First-principles data

Measurements on CoS2 (Pa-3) find a band gap of 0 eV (a metal, no gap). At the PBEsol level, cubic cobalt disulfide (CoS2) (space group Pa-3, no. 205) (ferromagnetic) shows a calculated bandgap of 0.0 eV.
At the r2SCAN+SOC level, γ-CuTi-type AgZr shows a calculated bandgap of 0.0 eV.